Computed values

| Compound | Space group | Case | Functional | Remark | Result | experiment |
|---|---|---|---|---|---|---|
| tetragonal γ-AlLiO2 | - | ε_biax = +0.8% in the (001) plane | r²SCAN | - | electron band mass 0.48 m_e | - |
| trigonal AsGa2N | #156 | uniaxial strain ∥ [11-20]: +2% | PBE | - | cell length a 3.628 Å; cell length c 6.079 Å; D_calc 5.401 g/cm³; mean nearest-neighbor separation 2.113 Å; smallest first-neighbour distance of arsenic 2.375 Å; largest As–ligand distance in the first coordination shell 2.497 Å | - |
| kyanite (Al2O5Si) | - | at a pressure of 1.5 GPa | r²SCAN | - | cell length a 5.553 Å; lattice constant b 7.104 Å; cell length c 7.832 Å; D_calc 3.699 g/cm³; mean nearest-neighbor separation 1.715 Å; smallest first-neighbour distance of silicon 1.621 Å | Al2O5Si (P-1): a = 7.12, b = 7.848, c = 5.574 Å (single crystal, single-crystal X-ray diffraction, on the paper's own axes); Al2O5Si (kyanite, P-1) at ambient pressure: density = 3.675 g/cm³ (298 K, X-ray diffraction) |
| hexagonal Co3PbSi2Ti3 | #189 | - | SCAN | doubtful: it includes the strain energy of another functional's geometry | heat of formation -0.46 eV/atom | - |
| trigonal CoNiRuSi6 | #156 | ε_biax = +3% in the (0001) plane | PET-OMat-S (machine-learned potential) | - | V/N 14.2 A^3/atom | - |
| hexagonal ISbW | #187 | - | rev-vdW-DF2 | - | electronic density of states near the Fermi level (within about 0.2 eV) 0.932 states/eV per atom | - |
| hexagonal CuK5Se3 | #189 | lattice parameters set to K5NaSe3 values | r²SCAN | - | theoretical energy gap 0.87 eV | - |
| AlB3As4 | Imm2 | - | PBE+D3(BJ) | - | V/N 19.0 A^3/atom | - |
| orthorhombic ordered Zr0.25Ti0.75O2 | #21 | uniaxial strain ∥ [001]: -1% | PBE | - | largest O–ligand distance in the first coordination shell 2.131 Å; average transverse strain 0.419 % | - |
| hexagonal GeIr6Pb | #187 | - | SevenNet-l3i5 (machine-learned potential) | - | bulk modulus K 179 GPa | - |
| c-BN | - | - | PBE | - | mean high-frequency relative permittivity 4.535; mean long-wavelength refractive index 2.130; birefringence Δn (ne − no) 0.000 | electronic permittivity = 4.5 (zincblende), refractive index = 2.117 (zincblende, nominally at 540-590 nm); BN (hexagonal layered (hBN), P63/mmc): size of the birefringence = 0.9 (single crystal, at 250 nm, optically negative, imaging spectroscopic ellipsometry) |
| Hg2SSe | Amm2 | - | WC | - | electronic density of states near the Fermi level (within about 0.2 eV) 0.379 states/eV per atom; average vF 6.278 10⁵ m/s | - |
| trigonal ordered K0.75Na0.25Hg2 | #156 | - | PET-OMat-S (machine-learned potential) | - | heat of formation -0.24 eV/atom | - |
| cubic LaZn | #221 | - | PBEsol | - | electronic density of states near the Fermi level (within about 0.2 eV) 1.009 states/eV per atom; average vF 4.270 10⁵ m/s; G_Hill 26.86 GPa; Young's modulus (Voigt–Reuss–Hill average) 68.99 GPa; single-crystal elastic constant C11 73.63 GPa; single-crystal elastic constant C12 43.11 GPa | - |
| PbMgS2 | R3m | - | MACE-MPA-0 (machine-learned potential) | - | heat of formation -0.85 eV/atom | - |
| rhombohedral ordered In0.8Al0.2As | #160 | - | PBEsol | - | bulk modulus K 58 GPa | - |
| orthorhombic Cs2NbO6Ta | #25 | ε_biax = -1.2% in the (001) plane | WC | - | energy relative to the unstrained structure 2.846 meV atom⁻¹; average in-plane stress (tensile positive) -2.159 GPa | - |
| Zn2STe | P3m1 | - | PBE+D3(BJ) | - | theoretical smallest valence-to-conduction band gap at the same k-point 0.234 eV | - |
| PtAgCu3 | Cm | - | EAM (force field) | - | lowest ω_opt(Γ) (< 0 if imaginary) 84.88 cm⁻¹ | - |
| hexagonal CuNi | #187 | - | r²SCAN | - | average vF 3.770 10⁵ m/s | - |
| 2H-Au | - | - | PBE | - | V/N 18.2 A^3/atom | volume = 17.77 Å³/atom (diffraction) |
| hexagonal AlCu | #187 | uniaxial strain ∥ [1-100]: +1% | AM05 | - | V/N 13.3 A^3/atom | unstrained AlCu (C2/m): volume = 14.03 Å³/atom (diffraction) |
| hexagonal CNb | #194 | - | PBEsol | - | D_calc 6.751 g/cm³; mean nearest-neighbor separation 2.122 Å; cell length a 3.676 Å; cell length c 4.410 Å; average Nb-site bond length (4 nearest neighbors) 2.143 Å | CNb (face-centred cubic, Fm-3m): density = 7.8 g/cm³ |
| rhombohedral BaClPTi | #160 | - | PET-OMat-S (machine-learned potential) | - | lowest ω_opt(Γ) (< 0 if imaginary) 83.34 cm⁻¹ | - |